Simulation summary

r²SCAN+D3(BJ) predicts that Si2H7N3O2 (P-1, #2) has a volume of 11 A^3/atom. LDA gives CoPd4Zn (P4/mmm, #123) (under 3 GPa) a volume of 13 A^3/atom. SevenNet-l3i5 (machine-learned potential) predicts that Sn7S2SeTe4 (R3m, #160) has a volume of 30 A^3/atom. MACE-MPA-0 (machine-learned potential) gives Ti3ZrC3 (Cmcm, #63) a volume of 12 A^3/atom. In experiments on unstrained Nb (Im-3m), the volume is 18.07 Å³/atom (diffraction). rev-vdW-DF2 predicts that Nb (Im-3m) (-1.6% biaxial strain in the (110) plane) has a volume of 18 A^3/atom. PBEsol predicts that half-Heusler ErNiBi has a volume of 22 A^3/atom. r²SCAN0 predicts that ordered Mg0.5Cd0.5S (P4/mmm, #123) (under 6 GPa) has a volume of 18 A^3/atom. r²SCAN gives Ta3Ni4 (I4/mmm) a volume of 14 A^3/atom. PBEsol gives Ru6Al4SiGe (C2/m) (-0.5% uniaxial strain along [100]) a volume of 13 A^3/atom. rVV10 gives C5H5I3Zr (P2_1/m, #11) (under 1.5 GPa) a volume of 17 A^3/atom. r²SCAN+D3(BJ) gives SnH4 (I-43m, #217) (remark: doubtful: two programs disagree under rev-vdW-DF2) a volume of 16 A^3/atom. r²SCAN gives TbCuC2 (Amm2, #38) a volume of 13 A^3/atom. Measurements on unstrained C16H28CuN2O2 (C2/c) find a volume of 9.14 Å³/atom (173 K, diffraction). HSE06+D3 gives C16H28CuN2O2 (C2/c, #15) ((100) biaxial strain, ε = -1.5%) a volume of 9 A^3/atom. In experiments on unstrained TiO2 (P42/mnm), the volume is 10.41 Å³/atom (diffraction). r²SCAN gives TiO2(B) (C2/m, #12) (uniaxial strain ε = +1% along [100]) a volume of 12 A^3/atom. r²SCAN predicts that MgPb3SnTe5 (R3m, #160) has a volume of 33 A^3/atom. HSE06 gives Nb8Cr (I4/mmm, #139) a volume of 17 A^3/atom. rVV10 gives Mn2Co3Ge (P-3m1) (at 6 GPa) a volume of 12 A^3/atom. Experiment gives La3Ni2O6 (I4/mmm) at ambient pressure a volume of 13.83 Å³/atom (298 K, diffraction). PBEsol predicts that T′-type La3Ni2O6 (under 4 GPa) has a volume of 13 A^3/atom. r²SCAN gives CrRh5 (P4/mmm, #123) a volume of 13 A^3/atom. PET-MAD-S 1.6 (machine-learned potential) gives K2AcBiS4 (P2/m, #10) a volume of 29 A^3/atom. rev-vdW-DF2 gives VSSe (Cm, #8) a volume of 18 A^3/atom. r²SCAN gives CaNiOS (Cmc2_1, #36) a volume of 16 A^3/atom. PBEsol predicts that Mn4GaGe3 (R3) (+2.4% biaxial strain in the (10-10) plane) has a volume of 13 A^3/atom. In the lab, unstrained In2Ge2O7 (C2/m) shows a volume of 12.73 Å³/atom (300 K, diffraction). PET-OMAD-S (machine-learned potential) gives cubic In2Ge2O7 ((111) biaxial strain, ε = +1.5%) a volume of 11 A^3/atom.